Compound & Symmetry & Theory & Result & experiment \\
\hline
MgCu2O3 & Cmc21, #36 & MACE-MPA-0 (machine-learned potential) & volume 11.9 Å³/atom & MgCu2O3 (Pmmn): volume 9.94 Å³/atom (diffraction) \\
TaTi3Si8 & Pmm2, #25 & GGA-PBEsol & formation energy -0.60 eV/atom & - \\